{"compound": "InGaPSb", "space_group": "P3m1", "system": "-2.4% biaxial strain in the (0001) plane", "method": "LDA", "remark": "without LO-TO splitting", "highest-frequency Γ mode without LO–TO splitting [cm⁻¹]": 348}
{"compound": "NaSb", "space_group": "P4/mmm, No. 123", "method": "PBE", "remark": "without LO-TO splitting", "highest-frequency Γ mode without LO–TO splitting [cm⁻¹]": 184}
{"compound": "Ir4GeSi3", "space_group": "R3", "method": "PET-OMat-S (machine-learned potential)", "remark": "without LO-TO splitting", "highest-frequency Γ mode without LO–TO splitting [cm⁻¹]": 328}
{"compound": "delta-hafnium nitride", "method": "PBE", "remark": "without LO-TO splitting", "highest-frequency Γ mode without LO–TO splitting [cm⁻¹]": 479}
{"compound": "wurtzite zinc sulphide", "space_group": "P6₃mc, No. 186", "method": "PET-MAD-S 1.6+D3(BJ) (machine-learned potential)", "remark": "without LO-TO splitting", "highest-frequency Γ mode without LO–TO splitting [cm⁻¹]": 341, "measured": "ZnS (F-43m): highest zone-centre phonon = 277 cm⁻¹ (Raman scattering at room temperature)"}
{"compound": "2H-WSe2", "space_group": "P63/mmc", "system": "-1.2% uniaxial strain along [0001]", "method": "MACE-MPA-0+D3(BJ) (machine-learned potential)", "remark": "without LO-TO splitting", "highest-frequency Γ mode without LO–TO splitting [cm⁻¹]": 297, "measured": "unstrained WSe2 (P63/mmc): highest zone-centre phonon = 310 cm⁻¹ (resonant Raman scattering)"}
{"compound": "Sc₃InN₄", "space_group": "Pm3̄m, No. 221", "system": "at 5 GPa", "method": "r²SCAN", "remark": "without LO-TO splitting", "highest-frequency Γ mode without LO–TO splitting [cm⁻¹]": 564}
{"compound": "RuCoPtNi", "space_group": "Pmmm, No. 47", "method": "SevenNet-l3i5 (machine-learned potential)", "remark": "without LO-TO splitting", "highest-frequency Γ mode without LO–TO splitting [cm⁻¹]": 244}